{"formula": "PaAs (100) (Fm-3m)/SnSe (010) (Cmcm)", "xc": "r²SCAN+rVV10", "shortest distance across [Å]": 2.82, "interface dipole [eV]": -0.409}
{"formula": "Pnma Sr2Sn(101) on P21/c HfO2(10-1)", "xc": "r²SCAN+rVV10 with HSE06 band edges", "valence offset (film less substrate) [eV]": 3.94, "conduction offset (film less substrate) [eV]": -1.20}
{"formula": "MgI2/ZrSSe van der Waals heterostructure", "xc": "r²SCAN+rVV10 with HSE06 band edges", "electron barrier from the lower sheet into the upper [eV]": 2.44}
{"formula": "Ge (111) (Fd-3m) covered by Ag2BaSnS4 (010) (I222)", "xc": "r²SCAN+rVV10 with HSE06 band edges", "valence offset (film less substrate) [eV]": -0.480, "conduction offset (film less substrate) [eV]": 0.169}
{"formula": "MgWO4 (010) (P2/c)/CdTe (110) (F-43m)", "xc": "r²SCAN+rVV10", "work of separation [J/m²]": 0.227, "shortest distance across [Å]": 2.63, "interface dipole [eV]": -0.0538}
{"formula": "Na (110) (Im-3m)/PrMg2 (110) (Fd-3m)", "xc": "r²SCAN+rVV10", "work of separation [J/m²]": 0.950, "shortest distance across [Å]": 3.15, "contact potential [eV]": -0.636}
{"formula": "HfO2 (001) (P42/nmc) covered by As2Te3 (201) (C2/m)", "xc": "r²SCAN+rVV10 with HSE06 band edges", "valence offset (film less substrate) [eV]": 3.61, "conduction offset (film less substrate) [eV]": -2.03}
{"formula": "Hf3Rh2C2", "sg": "I4/mmm", "xc": "DFT (r2SCAN)", "smallest cell that fits 4H-SiC(0001) within 2% [Å²]": 172, "strain at the best simple match to 4H-SiC(0001) [%]": 9.9}
{"formula": "PtSn2 (110) (Fm-3m) contact to HfO2 (100) (P42/nmc)", "xc": "r²SCAN+rVV10 with HSE06 band edges", "remark": "this method failed a lab check: a barrier's change between two metals on one substrate", "electron barrier [eV]": 2.66, "hole barrier [eV]": 3.64}
{"formula": "V2AlC (0001) (P63/mmc)/Zn2SiO4 (21-31) (R-3)", "xc": "r²SCAN+rVV10", "remark": "this method failed a lab check: work of separation", "work of separation [J/m²]": 2.62}
{"formula": "RbHoSe2 (0001) (R-3m) covered by Rb2PbCl6 (111) (Fm-3m)", "xc": "r²SCAN+rVV10 with HSE06 band edges", "remark": "4f levels left out", "valence offset (film less substrate) [eV]": -1.80, "conduction offset (film less substrate) [eV]": -2.09}
{"formula": "Ca3PN (100) (Pm-3m)/BaMg2Sb2 (10-11) (P-3m1)", "xc": "r²SCAN+rVV10", "work of separation [J/m²]": 1.08, "shortest distance across [Å]": 2.01, "interface dipole [eV]": -0.675}
{"formula": "Sr2Cr3As2O2", "sg": "I4/mmm, no. 139", "xc": "DFT (r2SCAN)", "strain at the best simple match to Ni(001) that keeps its symmetry [%]": 14.0}
{"formula": "C54 TiSi2", "sg": "Fddd", "xc": "DFT (r2SCAN)", "net moment [μB/atom]": 0.00}
{"formula": "Mo/ZnTe (110) stack", "xc": "DFT (r2SCAN)", "interface energy [J/m²]": 1.66}
{"formula": "Ag(001) on Al2O3(0001) (corundum structure)", "xc": "r²SCAN+rVV10 with HSE06 band edges", "electron barrier [eV]": 4.95, "experiment": "Ag on Al2O3: Schottky barrier for electrons = 2.71 eV (film, 77 K, 2.5 nm thermally grown AlOx tunnel barrier, Fowler-Nordheim tunnelling onset)"}
{"formula": "I-42d ZnGeP2(100) on F-43m ZnS(100), fit 2", "xc": "r²SCAN+rVV10", "work of separation [J/m²]": 1.84, "shortest distance across [Å]": 2.28, "interface dipole [eV]": 0.169}
{"formula": "AlInP2 (100) (P-4m2) [zincblende (110)] covered by SnO2 (100) (P42/mnm), fit 2", "xc": "r²SCAN+rVV10 with HSE06 band edges", "valence offset (film less substrate) [eV]": -2.83, "conduction offset (film less substrate) [eV]": -2.17}
{"formula": "interface between Pt (111) and Sr-ended SrHfO3 (101) (orthorhombic perovskite structure)", "xc": "r²SCAN+rVV10", "spacing [Å]": 2.48}
{"formula": "Ta5Sb4", "sg": "I4/m, no. 87", "xc": "DFT (r2SCAN)", "volume [Å³/atom]": 21.1, "experiment": "volume = 20.62 Å³/atom (293 K, diffraction)"}
{"formula": "KTbS2 (10-14) (R-3m) covered by BaSiO3 (001) (P212121)", "xc": "r²SCAN+rVV10 with HSE06 band edges", "remark": "4f levels left out", "valence offset (film less substrate) [eV]": -2.11, "conduction offset (film less substrate) [eV]": 1.21}
{"formula": "TiO2 (101) (P42/mnm) covered by SrMg2Sb2 (0001) (P-3m1), fit 3", "xc": "r²SCAN+rVV10 with HSE06 band edges", "valence offset (film less substrate) [eV]": 2.98, "conduction offset (film less substrate) [eV]": 0.899}
{"formula": "Pnma NiSi(001) on Fd-3m C(100)", "xc": "r²SCAN+rVV10 with HSE06 band edges", "remark": "this method failed a lab check: a barrier's change between two metals on one substrate", "electron barrier [eV]": 4.46, "hole barrier [eV]": 0.844}
{"formula": "Ag (100) (Fm-3m)/SnTe (100) (Fm-3m)", "xc": "r²SCAN+rVV10", "remark": "this method failed a lab check: work of separation", "work of separation [J/m²]": 1.09}